Simulation summary

When t-elemental selenium is calculated with MACE-MPA-0+D3(BJ) (machine-learned potential) (remark: doubtful: it relaxed to a cell whose proportions differ from the given one's by over 8%), the mean atomic volume is 28.7 Å³/atom. Measurements on it find a volume of 26.10 Å³/atom (diffraction).

When Zn6Sb3BrCl2 (space group P31m) is calculated with PBE+D3(BJ), the mean atomic volume is 27.6 Å³/atom.

We ran GGA-PBE on Zr3Si3N8 (space group P-6) and found that its mean atomic volume is 13.9 Å³/atom.

When SnZnS2 (space group R-3m) is calculated with rev-vdW-DF2, the mean atomic volume is 25.0 Å³/atom.

We ran r²SCAN on LiZnC12 (lithium zinc carbide) (space group P6/mmm) and found that its mean atomic volume is 11.9 Å³/atom.

We ran PET-OMat-S+D3(BJ) (machine-learned potential) on ordered Y3Sc0.5Ga0.5N4 (space group C2/m) (uniaxially strained by +3% along [010]) and found that its mean atomic volume is 13.6 Å³/atom.

We ran r²SCAN on BaSn5 (space group P6/mmm) and found that its mean atomic volume is 31.9 Å³/atom.

When W2GeSi3 (space group Cmmm) (-2% uniaxial strain along [100]) is calculated with GGA-PBEsol, the mean atomic volume is 13.6 Å³/atom.